DFT results

LaPO4 (space group I41/a)
functional: rMS-RPBEl
volume per atom: 12.7 A^3/atom
measured: LaPO4 (P21/c): volume = 12.66 Å³/atom (diffraction)

Zr3Au3Cu2 (space group P-62m, #189)
functional: PBEsol
volume per atom: 17.5 A^3/atom

SnSi3 (space group P-6m2)
functional: rMS-RPBEl
volume per atom: 23.7 A^3/atom

InGa2BP3Sb (space group Amm2, #38)
functional: AM05
volume per atom: 20.8 A^3/atom

TiMo (space group Amm2)
functional: r²SCAN+rVV10+SOC
volume per atom: 15.8 A^3/atom

Ga3AlSbAs3 (space group Amm2, #38)
functional: PBEsol
volume per atom: 24.2 A^3/atom

RbKPdBr2Cl2 (space group P2/m, #10)
functional: PBEsol
volume per atom: 32.1 A^3/atom

Ni3Sn (space group P63/mmc), -1.2% uniaxial strain along [1-100]
functional: r²SCAN+SOC
volume per atom: 12.5 A^3/atom
measured: unstrained Ni3Sn (P63/mmc): volume = 12.89 Å³/atom (diffraction)

Fe3Al2Pb (space group P-6m2, #187)
functional: r²SCAN+rVV10
volume per atom: 16.3 A^3/atom

PdPt7Ge2 (space group Cm, #8)
functional: SCAN+rVV10
volume per atom: 15.6 A^3/atom

LaCuS2 (space group Pmma)
functional: r²SCAN
volume per atom: 24.8 A^3/atom
measured: LaCuS2 (P21/c): volume = 20.70 Å³/atom (diffraction)

Ge2Sn5Si (space group Cmm2, #35), biaxially strained by +3% in the (001) plane
functional: GFN1-xTB (tight binding)
remark: doubtful: it relaxed to a cell whose proportions differ from the given one's by over 8%
volume per atom: 30.7 A^3/atom

V2Ni2PtPd (space group Pmm2)
functional: PBEsol
volume per atom: 12.6 A^3/atom

CaIr2SiGe (space group I4mm)
functional: PET-OMAD-S (machine-learned potential)
volume per atom: 17.0 A^3/atom

BeZn3S2Se2 (space group R3m, #160)
functional: vdW-DF-cx
volume per atom: 19.7 A^3/atom

SrAlPdGe2 (space group I-4m2, #119)
functional: r²SCAN
volume per atom: 19.9 A^3/atom

IrCu2Al3 (space group P-3m1)
functional: r²SCAN+SOC
volume per atom: 13.1 A^3/atom

cadmium silicon phosphide (CdSiP2) (space group I-42d, #122), biaxially strained by -1.5% in the (001) plane
functional: PET-OMat-S (machine-learned potential)
volume per atom: 21.4 A^3/atom

Heusler MnPd2In
functional: SOGGA
volume per atom: 15.5 A^3/atom

Ag2TaNb5O16 (space group P1, #1)
functional: r²SCAN
volume per atom: 12.5 A^3/atom

YCuSSe (space group Cmm2, #35)
functional: HSE06
volume per atom: 22.0 A^3/atom

SrAl2S4 (space group I422), -0.8% biaxial strain in the (110) plane
functional: HSE06
volume per atom: 23.4 A^3/atom

AcTlSe2 (space group R-3m, #166)
functional: PBEsol
volume per atom: 32.9 A^3/atom

2H-tungsten disulfide (space group P63/mmc, #194), biaxially strained by -1% in the (0001) plane
functional: r²SCAN+D3(BJ)
volume per atom: 17.7 A^3/atom
measured: unstrained WS2 (P63/mmc): volume = 17.68 Å³/atom (diffraction)